Calculated properties

Within MS2, a sheet of CuF2 is found to have a highest spin moment of any atom of 0.782 Bohr magnetons.

Pb2HfRuO6 (I4/m, tetragonal) was studied in DFT (LDA), where its electronic DOS in a window of about ±0.2 eV centered on the Fermi energy equals 0.354 states/eV per atom, its spin polarisation near the Fermi level equals -59.23 % and its highest spin moment of any atom equals 1.279 Bohr magnetons.

Within DFT (PBEsol), L12 TiNi3 (Pm-3m) (remark: doubtful) is found to have an electronic DOS in a window of about ±0.2 eV centered on the Fermi energy of 0.241 states/eV per atom.

TiSi2 (titanium disilicide) (Fm-3m, cubic) was studied in DFT (r2SCAN), where its electronic DOS in a window of about ±0.2 eV centered on the Fermi energy equals 1.083 states/eV per atom and its ⟨vF⟩ equals 3.748 10⁵ m/s.

Within PBE+SOC, rock-salt cesium chloride (remark: without LO-TO splitting) is found to have an ω_max(Γ) of 92 cm^-1. Experimentally, CsCl (Pm-3m) has a highest zone-centre phonon of 101 cm⁻¹ (film, far-infrared transmission).

BaVN2O8 (C2/m, monoclinic) was studied in PBE+U, where its magnetic moment per atom equals 0.08 Bohr magnetons per atom.

Within GW (G₀W₀@PBE), ordered MoS0.5SeTe0.5 (P3m1, trigonal) ((0001) plane strained biaxially by -0.75%) (remark: doubtful) is found to have a calculated energy band gap of 0.74 eV.

Within DFT (PBE), W6Ir5Pt (Pmm2, orthorhombic) is found to have an electronic DOS in a window of about ±0.4 eV centered on the Fermi energy of 0.578 states/eV per atom.

Within DFT (PBEsol), fluorite hafnium oxide is found to have a formation energy per atom of -3.56 eV atom⁻¹. Experiment gives HfO2 (phase not stated) a formation enthalpy of -1113.7 kJ/mol, or -3.8476 eV/atom.

Sn2Ge5Si (P3m1) was studied in DFT (LDA), where its volume equals 25.1 Å³ per atom.

PbSrTi2O6 (Fm-3m, cubic) was studied in MACE-MPA-0+D3(BJ) (machine-learned potential), where its lowest zone-centre optic mode frequency (negative when imaginary) equals -122.3 cm^-1.

Within DFT (PBEsol), SrAl2B2O7 (R32, rhombohedral) (at the lattice parameters of BaAl2B2O7) is found to have an average electron effective mass of 0.53 m₀.

ordered GaP0.25As0.25Sb0.5 (Cm, monoclinic) ((001) plane strained biaxially by -1%) was studied in DFT (PBE), where its volume equals 25.6 Å³ per atom.

stage-1 rubidium graphite (under uniaxial strain of -2.25% in the [010] direction, other dimensions fixed) was studied in DFT (r2SCAN) (remark: doubtful), where its electronic DOS in a window of about ±0.4 eV centered on the Fermi energy equals 0.173 states/eV per atom.

NaMgNdHg (F-43m, cubic) (uniaxially strained by -2% along [001]) was studied in SevenNet-l3i5 (machine-learned potential) (remark: not the ground state), where its energy difference ΔE with respect to the unstrained lattice equals 0.062 meV/atom and its uniaxial tensile stress (negative in compression) equals -0.049 GPa.

Within DFT (PBEsol), ordered Hf0.25Zr0.75C (C2/m, monoclinic) is found to have an electronic DOS in a window of about ±0.2 eV centered on the Fermi energy of 0.150 states/eV per atom.